{"compound": "orthorhombic scandium zinc aluminum germanide (Sc3Zn2Al6Ge)", "space_group": "Pmmm", "system": "(010)-oriented surface", "method": "PBEsol", "surface energy per unit area [J/m^2]": 1.38}
{"compound": "hexagonal lutetium thallium carbide (Lu2TlC)", "space_group": "P63/mmc", "method": "r²SCAN", "calculated density [g/cm³]": 11.20, "formation energy ΔEcp relative to the most competing phases [meV/atom]": -15, "cohesive energy of the solid [eV atom⁻¹]": 5.15, "density of states at the Fermi energy [per eV per atom]": 0.38}
{"compound": "orthorhombic radium ruthenium oxide (RaRuO4)", "space_group": "Pnma", "method": "HSE06", "calculated E_gap [eV]": 2.43}
{"compound": "rhombohedral indium selenide (In3Se)", "space_group": "R-3m", "method": "r²SCAN+rVV10, from the optical spectrum", "plasma frequency of the Drude term [eV]": 5.85}
{"compound": "tetragonal thorium tin sulfide (ThSnS)", "space_group": "P4/nmm", "method": "r²SCAN+rVV10", "total magnetic moment per atom [μB/atom]": 0.00}
{"compound": "rhombohedral Fe-Co-Ga compound Fe4CoGa2", "space_group": "R-3m", "method": "r²SCAN", "bulk modulus K [GPa]": 147}
{"compound": "Ni2VO4F", "space_group": "P21/c", "system": "temperature: 300", "method": "r²SCAN+U", "four-phonon scattering fraction for heat-carrying modes at 300 K from the Boltzmann transport equation with r2SCAN+U [%]": 6.6, "phonon mean free path at 50% cumulative lattice thermal conductivity at 300 K (BTE, r2SCAN+U) [nm]": 48.5}
{"compound": "Heusler SnTiFe2", "space_group": "Fm-3m", "method": "r²SCAN+rVV10", "calculated density [g/cm³]": 8.48, "cohesive energy of the solid [eV atom⁻¹]": 4.68, "density of states at the Fermi energy [per eV per atom]": 0.04}
{"compound": "orthorhombic copper zinc sulfide (Cu2ZnS6)", "space_group": "Pnnm", "system": "spin-orbit: if heavy", "method": "r²SCAN with the coupling to phonons", "electronic heat capacity coefficient calculated with r2SCAN, after any correction for spin-orbit interaction [mJ/(mol K²)]": 9.75}
{"compound": "Sr3CaB8O16", "space_group": "Pba2", "method": "r²SCAN", "calculated density [g/cm³]": 3.21, "formation energy ΔEcp relative to the most competing phases [meV/atom]": 10, "cohesive energy of the solid [eV atom⁻¹]": 6.54}
{"compound": "monoclinic strontium calcium cadmium antimonide (Sr4Ca2Cd3Sb6)", "space_group": "Pm", "system": "temperature: 300", "method": "r²SCAN+rVV10", "4-phonon to total scattering rate ratio for heat-carrying modes (phonon BTE, r2SCAN, 300 K) [%]": 7.3, "phonon MFP at 50% of cumulative κL at 300 K from the Boltzmann transport equation with r2SCAN [nm]": 25.6}
{"compound": "orthorhombic silver cadmium titanium sulfide (Ag2CdTiS4)", "space_group": "Pmn21", "method": "HSE06", "calculated Eg^dir [eV]": 2.43}
{"compound": "orthorhombic barium zinc arsenide (Ba2ZnAs2)", "space_group": "Ibam", "system": "(100)-oriented surface", "method": "r²SCAN", "E_vac − E_VBM [eV]": 2.73}
{"compound": "tetragonal PbSrSeS", "space_group": "P4/mmm", "method": "r²SCAN+rVV10", "total magnetic moment per atom [μB/atom]": 0.00}
{"compound": "triclinic Be5ZnMg6Si6O24", "space_group": "P1", "method": "r²SCAN", "volume per atom [A^3/atom]": 10.8}
{"compound": "rhombohedral potassium hafnium rhenium oxide (K2HfReO6)", "space_group": "R-3m", "method": "r²SCAN+rVV10", "bulk modulus K [GPa]": 116}
{"compound": "monoclinic Tc-Ga-Sn compound TcGa2Sn", "space_group": "P21/c", "method": "r²SCAN+rVV10, harmonic", "lowest zone-centre optical mode frequency calculated with r2SCAN (negative if imaginary) [cm^-1]": 59, "highest zone-centre mode frequency from r²SCAN, neglecting LO–TO splitting [cm^-1]": 297, "lowest cell-doubling phonon frequency (r2SCAN, negative if imaginary) [cm^-1]": 53, "most negative vibrational frequency with the r2SCAN meta-GGA (0 if all frequencies are real) [cm^-1]": 0, "highest frequency in the r²SCAN phonon dispersion [cm^-1]": 330, "phonon DOS centroid (r2SCAN) [cm^-1]": 163}
{"compound": "Al5Lu3O12 garnet", "method": "PBE0", "total magnetic moment per atom [μB/atom]": 0.00}
{"compound": "monoclinic lanthanum aluminum iodide (La3Al2I4)", "space_group": "P21/m", "method": "r²SCAN", "total magnetic moment per atom [μB/atom]": 0.16}
{"compound": "Li3Pt4Ge", "space_group": "Im-3m", "method": "r²SCAN", "total magnetic moment per atom [μB/atom]": 0.00}
{"compound": "monoclinic potassium titanium oxide (K2Ti2O5)", "space_group": "C2/m", "method": "r²SCAN", "calculated density [g/cm³]": 3.01, "formation energy ΔEcp relative to the most competing phases [meV/atom]": 0, "cohesive energy of the solid [eV atom⁻¹]": 5.72}
{"compound": "cubic ordered Mg0.75Zn0.25Po", "space_group": "P-43m", "method": "r²SCAN+rVV10", "modulus of rigidity [GPa]": 12, "Young's modulus [GPa]": 33}
{"compound": "tetragonal Be2Si9S20", "space_group": "P-42m", "method": "HSE06", "calculated E_gap [eV]": 3.17}
{"compound": "mullite-type Al4Bi2O9", "method": "r²SCAN", "calculated E_gap [eV]": 3.31}
{"compound": "rhombohedral indium tantalum selenide (In2TaSe2)", "space_group": "R3m", "method": "r²SCAN", "formation energy [eV atom⁻¹]": -0.59}
{"compound": "trigonal La-Ag-Sn compound La2AgSn3", "space_group": "P3m1", "method": "r²SCAN", "modulus of rigidity [GPa]": 24, "Young's modulus [GPa]": 63}
{"compound": "monoclinic YLuKSbO6", "space_group": "C2", "method": "r²SCAN", "bulk modulus K [GPa]": 59}
{"compound": "orthorhombic BiZnMgCsSe", "space_group": "C2221", "system": "donors: 10, acceptors: 10, bias: 0.3", "method": "HSE06 with spin-orbit coupling", "calculated Eg^dir − Eg [eV]": 0.01, "DOS effective mass of electrons in the n region [m₀]": 0.22}
{"compound": "monoclinic magnesium cadmium vanadium oxide (Mg2CdV2O8)", "space_group": "P21/c", "method": "r²SCANh", "calculated Eg^dir [eV]": 4.07, "calculated density [g/cm³]": 3.90, "formation energy ΔEcp relative to the most competing phases [meV/atom]": 55}
{"compound": "MgTe9", "space_group": "C2", "method": "r²SCAN+rVV10", "formation energy [eV atom⁻¹]": -0.17}
{"compound": "tetragonal Ag3SrSF", "space_group": "P4/nmm", "method": "r²SCAN", "formation energy [eV atom⁻¹]": -1.49}
{"compound": "SrZn2N2", "space_group": "P-3m1", "method": "HSE06", "calculated Eg^dir [eV]": 1.65, "calculated density [g/cm³]": 6.09, "formation energy ΔEcp relative to the most competing phases [meV/atom]": 14, "lab value": "band gap = 1.6 eV (powder)"}